Calculated properties

Compound; Symmetry; System; expt.; Functional; Result
orthorhombic PbGe7; No. 38; -; -; rev-vdW-DF2; bulk elastic modulus 52 GPa
monoclinic IrCoNi2Si4; No. 6; -; -; PET-OMat-S (machine-learned potential); atomic volume 12.7 Å³ per atom
MgZn2Se3; P3m1; on the lattice of MgZn2S3; -; PBEsol; calculated minimum direct band gap 2.016 eV
hexagonal zirconium(III) nitride (ZrN); No. 194; +0.5% uniaxial deformation along [0001]; unstrained ZrN (Fm-3m): volume = 11.99 Å³/atom (diffraction); r2SCAN; atomic volume 12.1 Å³ per atom